vdW-DF-cx run on EuCd2P2 in P-3m1 finished: magnetic moment = 1.4 μB per atom; vs measured: saturation moment per atom 1.38 μB (trigonal CaAl2Si2-type, 1.8 K, magnetometry)
r2SCAN+U run on CrF3 in R-3c (remark: in its own antiferromagnetic order) finished: magnetic moment = 0.0 μB per atom
optB88-vdW run on pyrite-type manganese ditelluride (remark: in its own antiferromagnetic order) finished: magnetic moment = 0.0 μB per atom
r2SCAN run on Th₂S₃ (thorium sesquisulfide) in Pnma finished: magnetic moment = 0.1 μB per atom